First-principles data

r2SCAN gives Ti2TcSn (P4/mmm) a theoretical band gap of 0.0 eV.
HSE06 predicts that CdTiO3 (P21/c) has a theoretical band gap of 4.4 eV. As measured, CdTiO3 (Pnma) has a band gap of 2.8 eV (powder, diffuse reflectance).